Calculated properties

formula  space group  case  functional  result  observed
Cd2SiS4  I-42m  -  DD-r2SCANH  calculated lowest direct bandgap 4.376 eV  -
scheelite-type ScVO4  I41/a  -  DD-RSH-CAM  calculated lowest direct bandgap 5.078 eV  ScVO4 (I41/amd): optical gap 3.49 eV (77 K, lowest band of the luminescence excitation spectrum)
Cs2HfBr5I  I4mm  -1% [110] uniaxial strain  r2SCANh  calculated lowest direct bandgap 3.797 eV  -
B5N3PAs  Imm2  4 GPa  mBJ  calculated lowest direct bandgap 1.182 eV  -
Cu4Mg2SiGeS8  Pm  -  BEEF-vdW  calculated lowest direct bandgap 1.316 eV  -
Sn2ClF5  I4mm  -  evGW0@PBEsol  calculated lowest direct bandgap 5.859 eV  -
Mg2GeO4  Imma  -  HLE16  calculated lowest direct bandgap 3.910 eV  Mg2GeO4 (spinel, Fd-3m): optical gap 5.1 eV (film, spectroscopic ellipsometry)
Ge3Si5  P-43m  -  DFT-HSE06  calculated lowest direct bandgap 1.082 eV  -
Rb2SnBrI3  Immm  with the lattice vectors of Cs2SnBrI3  evGW@r2SCAN  calculated lowest direct bandgap 2.297 eV  -
Na3TaSe4  I-42m  3 GPa  TASK  calculated lowest direct bandgap 3.561 eV  -
Si4GeSn3  Amm2  -  HISS+SOC  calculated lowest direct bandgap 0.365 eV; harmonic mean of the directional hole effective masses 0.124 m_0  -
Ag2GeMoN4  I-4  with the lattice vectors of Na2GeMoN4  DFT-HSE06  calculated lowest direct bandgap 2.230 eV  -
Sn2SSeTe2  C2  -  DFT-HSE06  calculated lowest direct bandgap 1.143 eV  -
Ca3PF3  P21/m  -  DFT-HSE06  calculated lowest direct bandgap 1.752 eV  -
HfZr4Se10  P-3m1  +3% [11-20] uniaxial strain  DFT-HSE06  calculated lowest direct bandgap 1.557 eV  -
CdSiN2  I-42d  -  WC  calculated lowest direct bandgap 2.236 eV  -